PBEsol predicts that Ta (Im$\bar{3}$m) ((001) in-plane biaxial strain of +1%) (remark: doubtful) has a phonon-limited basal-plane resistivity at room temperature of 13.20 μΩ·cm and an electron-phonon coupling constant λ of 0.958. As measured, unstrained Ta (Im-3m) has a resistivity of 12.2 μΩ cm (single crystal, 273 K, dc potential probes) and an electron–phonon coupling constant of 0.67 (by McMillan's formula, inverted McMillan formula from Tc and the Debye temperature).

PBEsol predicts that 4H-Ag (P6$_{3}$/mmc) (-4.5% (0001) biaxial strain, out-of-plane dimension fixed) has a phonon-limited basal-plane resistivity at room temperature of 1.331 μΩ·cm, a phonon resistivity ρ$_{ph}$ parallel to c at room temperature of 1.452 μΩ·cm, an electron-phonon coupling constant λ of 0.104 and an electron mean free path at room temperature of 61.33 nm. Experimentally, unstrained Ag (Fm-3m) has a resistivity of 1.61 μΩ cm (298 K, high purity) and an electron–phonon coupling constant of 0.1 (point-contact (transport-like) lambda, free-electron model, point-contact spectroscopy). Experimentally, unstrained Ag (fcc, Fm-3m) has a resistivity of 1.62 μΩ cm (293 K).

PBEsol predicts that CsCl-type RuAl ((111) in-plane biaxial strain of -1.5%) has a phonon-limited basal-plane resistivity at room temperature of 6.311 μΩ·cm, a phonon resistivity ρ$_{ph}$ parallel to c at room temperature of 6.572 μΩ·cm, an electron-phonon coupling constant λ of 0.363 and an electron mean free path at room temperature of 9.149 nm. In experiments on unstrained RuAl (Pm-3m), the resistivity is 14.3 μΩ cm (polycrystal, 300 K, van der Pauw).

PBEsol predicts that IrO2 (P42/mnm) (at 6 GPa) has a phonon-limited basal-plane resistivity at room temperature of 6.538 μΩ·cm, a phonon resistivity ρ$_{ph}$ parallel to c at room temperature of 10.63 μΩ·cm, an electron-phonon coupling constant λ of 0.155 and an electron mean free path at room temperature of 17.11 nm. In experiments on IrO2 (rutile, P42/mnm) at ambient pressure, the resistivity is 28 μΩ cm (single crystal, in the basal plane, 300 K, resistivity) and the resistivity is 49 μΩ cm (single crystal, along c, 300 K, resistivity).

PBEsol predicts that delta-Al$_{3}$Ni$_{2}$ (uniaxial strain ε = +3% along [0001]) has a phonon-limited basal-plane resistivity at room temperature of 4.891 μΩ·cm, a phonon resistivity ρ$_{ph}$ parallel to c at room temperature of 7.208 μΩ·cm, an electron-phonon coupling constant λ of 0.142 and an electron mean free path at room temperature of 27.66 nm.

PBEsol predicts that RuMo (R$\bar{3}$m) (using the RuNi cell parameters) has a phonon-limited basal-plane resistivity at room temperature of 5.864 μΩ·cm, a phonon resistivity ρ$_{ph}$ parallel to c at room temperature of 9.028 μΩ·cm, an electron-phonon coupling constant λ of 0.746 and an electron mean free path at room temperature of 6.847 nm.

r2SCAN predicts that α-Sc (3 GPa) has a phonon-limited basal-plane resistivity at room temperature of 82.34 μΩ·cm, a phonon resistivity ρ$_{ph}$ parallel to c at room temperature of 32.89 μΩ·cm, an electron-phonon coupling constant λ of 0.668 and an electron mean free path at room temperature of 1.835 nm. Measurements on Sc (P63/mmc) at ambient pressure find a resistivity of 70.9 μΩ cm (in the basal plane, 295 K, handbook value) and a resistivity of 26.9 μΩ cm (along c, 295 K, handbook value).

r2SCAN gives ZrCu (P4/nmm) a phonon-limited basal-plane resistivity at room temperature of 17.33 μΩ·cm, a phonon resistivity ρ$_{ph}$ parallel to c at room temperature of 24.31 μΩ·cm, an electron-phonon coupling constant λ of 0.409 and an electron mean free path at room temperature of 6.118 nm. As measured, ZrCu (amorphous) has a resistivity of 178 μΩ cm (metallic glass).

PBEsol predicts that ZrGeSb (P4/nmm) (on the lattice of TiGeSb) has a phonon-limited basal-plane resistivity at room temperature of 9.710 μΩ·cm, a phonon resistivity ρ$_{ph}$ parallel to c at room temperature of 41.96 μΩ·cm, an electron-phonon coupling constant λ of 0.243 and an electron mean free path at room temperature of 14.06 nm.

PBEsol predicts that RuIr (P-3m1) has a phonon-limited basal-plane resistivity at room temperature of 7.656 μΩ·cm, a phonon resistivity ρ$_{ph}$ parallel to c at room temperature of 9.257 μΩ·cm, an electron-phonon coupling constant λ of 0.415 and an electron mean free path at room temperature of 7.249 nm.

PBEsol gives epsilon-HfH$_{2}$ ((001) in-plane biaxial strain of -1.6%) a phonon-limited basal-plane resistivity at room temperature of 16.37 μΩ·cm, a phonon resistivity ρ$_{ph}$ parallel to c at room temperature of 15.59 μΩ·cm, an electron-phonon coupling constant λ of 0.257 and an electron mean free path at room temperature of 12.23 nm.

PBEsol predicts that 211 MAX phase Nb$_{2}$AlC (uniaxial strain ε = +1.2% along [0001]) has a phonon-limited basal-plane resistivity at room temperature of 11.93 μΩ·cm, a phonon resistivity ρ$_{ph}$ parallel to c at room temperature of 57.08 μΩ·cm, an electron-phonon coupling constant λ of 0.340 and an electron mean free path at room temperature of 8.726 nm. Experimentally, unstrained Nb2AlC (P63/mmc) has a resistivity of 29.4 μΩ cm (ceramic) and a resistivity of 29 μΩ cm (300 K).

r2SCAN gives TiN (uniaxial strain ε = +2.4% along [111]) a phonon-limited basal-plane resistivity at room temperature of 17.81 μΩ·cm, a phonon resistivity ρ$_{ph}$ parallel to c at room temperature of 18.93 μΩ·cm, an electron-phonon coupling constant λ of 0.790 and an electron mean free path at room temperature of 3.479 nm. Experimentally, unstrained TiN (Fm-3m) has a resistivity of 25 μΩ cm (bulk). Experimentally, unstrained TiN (rock-salt, Fm-3m) has a resistivity of 25 μΩ cm.

PBEsol predicts that Pd (+2.25% (001) biaxial strain, out-of-plane dimension fixed) has a phonon-limited basal-plane resistivity at room temperature of 9.944 μΩ·cm, a phonon resistivity ρ$_{ph}$ parallel to c at room temperature of 10.25 μΩ·cm, an electron-phonon coupling constant λ of 0.380 and an electron mean free path at room temperature of 6.534 nm. As measured, unstrained Pd (Fm-3m) has a resistivity of 11 μΩ cm (293 K) and a resistivity of 10.8 μΩ cm (bulk value).

PBEsol gives HfNbC2 (P-3m1) (on the lattice of TaNbC2) a phonon-limited basal-plane resistivity at room temperature of 43.88 μΩ·cm, a phonon resistivity ρ$_{ph}$ parallel to c at room temperature of 46.80 μΩ·cm, an electron-phonon coupling constant λ of 0.977 and an electron mean free path at room temperature of 3.226 nm.

PBEsol predicts that NaCl-type HfC ((001) in-plane biaxial strain of +1%) has a phonon-limited basal-plane resistivity at room temperature of 14.44 μΩ·cm, a phonon resistivity ρ$_{ph}$ parallel to c at room temperature of 13.85 μΩ·cm, an electron-phonon coupling constant λ of 0.185 and an electron mean free path at room temperature of 22.44 nm. As measured, unstrained HfC (rock salt, Fm-3m) has a resistivity of 45 μΩ cm.

PBEsol gives Li$_{2}$PdH$_{2}$ (I4/mmm) a phonon-limited basal-plane resistivity at room temperature of 7.495 μΩ·cm, a phonon resistivity ρ$_{ph}$ parallel to c at room temperature of 96.21 μΩ·cm, an electron-phonon coupling constant λ of 0.160 and an electron mean free path at room temperature of 33.62 nm.

r2SCAN predicts that RhTe (P6$_{3}$/mmc) has a phonon-limited basal-plane resistivity at room temperature of 26.88 μΩ·cm, a phonon resistivity ρ$_{ph}$ parallel to c at room temperature of 22.66 μΩ·cm, an electron-phonon coupling constant λ of 0.673 and an electron mean free path at room temperature of 4.534 nm.

PBEsol gives ordered W$_{0.5}$Mo$_{0.5}$N (P3m1) (remark: doubtful) a phonon-limited basal-plane resistivity at room temperature of 65.26 μΩ·cm, a phonon resistivity ρ$_{ph}$ parallel to c at room temperature of 44.31 μΩ·cm, an electron-phonon coupling constant λ of 1.299 and an electron mean free path at room temperature of 1.757 nm.

r2SCAN gives RuO2 (P42/mnm) a phonon-limited basal-plane resistivity at room temperature of 30.95 μΩ·cm, a phonon resistivity ρ$_{ph}$ parallel to c at room temperature of 36.66 μΩ·cm, an electron-phonon coupling constant λ of 0.651 and an electron mean free path at room temperature of 5.522 nm. As measured, it has a resistivity of 28 μΩ cm (295 K) and a resistivity of 36 μΩ cm (along c, 295 K, AC four-probe).

PBEsol predicts that NbGa3 (I4/mmm) (+1.5% biaxial strain in the (001) plane, other dimensions held) has a phonon-limited basal-plane resistivity at room temperature of 26.35 μΩ·cm, a phonon resistivity ρ$_{ph}$ parallel to c at room temperature of 27.21 μΩ·cm, an electron-phonon coupling constant λ of 0.123 and an electron mean free path at room temperature of 22.50 nm.

r2SCAN predicts that InTe (Fm$\bar{3}$m) ((111) in-plane biaxial strain of -2%) has a phonon-limited basal-plane resistivity at room temperature of 23.15 μΩ·cm, a phonon resistivity ρ$_{ph}$ parallel to c at room temperature of 21.52 μΩ·cm, an electron-phonon coupling constant λ of 0.761 and an electron mean free path at room temperature of 5.715 nm. In experiments on unstrained InTe (Fm-3m), the electron–phonon coupling constant is 0.78 (polycrystal, by McMillan's formula, McMillan equation from Tc and calorimetric Debye temperature).

r2SCAN gives L10 NiCu (P4/mmm) a phonon-limited basal-plane resistivity at room temperature of 3.847 μΩ·cm, a phonon resistivity ρ$_{ph}$ parallel to c at room temperature of 4.115 μΩ·cm, an electron-phonon coupling constant λ of 0.136 and an electron mean free path at room temperature of 19.66 nm.

PBEsol predicts that WB$_{2}$ (R$\bar{3}$m) has a phonon-limited basal-plane resistivity at room temperature of 13.74 μΩ·cm, a phonon resistivity ρ$_{ph}$ parallel to c at room temperature of 7.210 μΩ·cm, an electron-phonon coupling constant λ of 0.477 and an electron mean free path at room temperature of 8.436 nm. Experimentally, WB2 (P63/mmc) has a resistivity of 23.49 μΩ cm (polycrystal, 295 K, four-point probe).